Computed values

compound  symmetry  case  theory  remark  theoretical least direct gap [eV]  experiment
lorándite AsS$_{2}$Tl  -  -  r²SCAN  -  2.02  band gap = 2.25 eV (lorandite, single crystal, polarized optical spectroscopy)
AgIO3  Pca21  -  HSE06  -  4.11  band gap = 3.4 eV (approximate value)
Ba$_{4}$Ga$_{4}$Se$_{12}$Sn  P$\bar{4}$2$_{1}$c  -  revPBE+D3  -  1.50  band gap = 2.16 eV (tetragonal)
Er211  Pnma  -  B3LYP  4f levels left out  3.67  -
wurtz-stannite CdCu$_{2}$S$_{4}$Si  -  r²SCAN-relaxed geometry  HISS  -  2.90  band gap = 2.45 eV (orthorhombic)
c-zirconium(IV) nitride  I$\bar{4}$3d  r²SCAN-relaxed geometry  HSE06 with spin-orbit coupling  -  1.53  band gap = 1.6 eV (cubic (c-Zr3N4))
Ag$_{2}$I$_{3}$O$_{11}$V  Pbca  at the r2SCAN+rVV10 geometry  mTASK  -  1.11  -
CdCl2-type NiCl2  R-3m  -  r2SCAN+D4  -  2.53  band gap = 4.7 eV
AgPd(IO3)3  P-1  on the r2SCAN structure  B3LYP  it relaxed far from the starting structure  3.64  -
Bi$_{2}$O$_{5}$Sr$_{2}$  Pnma  -  HSE06  -  3.33  -
CsYHgSe3  Cmcm  on the r2SCAN+rVV10 structure  QSGW with the vertex  -  3.06  band gap = 2.54 eV (single crystal, (001) face, single-crystal optical absorption)
defect chalcopyrite zinc gallium selenide  I$\bar{4}$  r²SCAN-relaxed geometry  PBE0  -  3.15  band gap = 2.2 eV (defect chalcopyrite, 298 K, approximate)